First-principles data

At the r2SCAN meta-GGA level, LaNi2As2 (space group I4/mmm) shows a crystal density of 7.78 g cm⁻³, an E$_{coh}$ per atom of 4.69 eV atom⁻¹ and a total DOS at the Fermi energy of 0.50 per eV per atom. According to HSE06 hybrid DFT, PdCs$_{2}$Br$_{5}$ (space group Cmcm) has a theoretical bandgap of 0.00 eV. At the r2SCAN+U level, Tc$_{2}$MoBa$_{3}$O$_{9}$ (space group P4/mmm) shows a maximum local magnetic moment of 1.49 μ_B and a magnetization of 0.00 T. According to PBEsol+DMFT at 600 K, paramagnetic, NiLa$_{2}$O$_{4}$ (space group Cmce) has a maximum DMFT instantaneous local moment √⟨m_z²⟩ of 1.89 μ_B, a largest screened local moment along one axis from paramagnetic DMFT of 1.8 μ_B and an E$_{g}$ (DMFT, paramagnetic) of 1.8 eV. Experiment gives it a band gap of 4.0 eV (charge-transfer gap from optical and X-ray absorption spectra). At the PBE0 level, cubic MgO$_{2}$ shows a formation energy of -1.74 eV atom⁻¹. In the lab, it shows a formation enthalpy of -148.9 kcal/mol (298 K). At the r2SCAN+rVV10 level, RbFeF3 (space group R-3m) shows a net magnetization of 0.40 μB/atom. As measured, RbFeF3 (phase not stated) has a saturation moment per atom of 0.103 μB (1.46 K, weak spontaneous moment). At the r2SCAN+rVV10 level, MoFeCl$_{6}$ (space group Cc) shows a formation energy of -1.23 eV atom⁻¹. At the r2SCAN+U level, Ti$_{3}$Ag$_{2}$Rb$_{4}$F$_{20}$ (space group I$\bar{4}$m2) shows a theoretical bandgap of 0.56 eV. At the r2SCAN meta-GGA level, RhCs$_{2}$N$_{2}$ (space group P$\bar{3}$m1) shows a net magnetization of 0.00 μB/atom. At the r2SCAN+U level, TaMnO$_{4}$ (space group P2$_{1}$/c) shows a theoretical bandgap of 0.95 eV. At the HSE06 hybrid DFT level, RbK2O(NO2) (space group I4cm) shows a theoretical minimum direct band gap of 1.23 eV. According to r2SCAN meta-GGA, CsAu3S2 (space group P63/mmc) has a formation energy of -0.52 eV atom⁻¹. According to r2SCAN meta-GGA, Ni$_{3}$Na$_{2}$O$_{6}$ (space group C2/m) (remark: the magnetic order is undecided) has a maximum local magnetic moment of 0.81 μ_B, a magnetization of 0.20 T and an energy gain of the FM state over the most stable alternative spin configuration of 0.0 meV per magnetic atom. At the r2SCAN+U fit to orders level, MoAcO$_{3}$ (space group Pnma) (transition: Néel) shows a Curie–Weiss temperature Θ$_{CW}$ from exchange parameters fitted to magnetic orderings of -498 K, a spin-wave bandwidth from exchange constants fitted to magnetic orderings of 83 meV and a magnon speed from a fit to the energies of magnetic configurations of 30.4 km/s. At the r2SCAN meta-GGA level, Li3VO4 (space group P-43m) shows a crystal density of 1.71 g cm⁻³, an energy above the convex hull of competing phases of 250 meV atom⁻¹ and an E$_{coh}$ per atom of 4.90 eV atom⁻¹. At the r2SCAN meta-GGA level, Rh$_{2}$MnSi$_{2}$ (space group Pnma) shows a net magnetization of 0.00 μB/atom.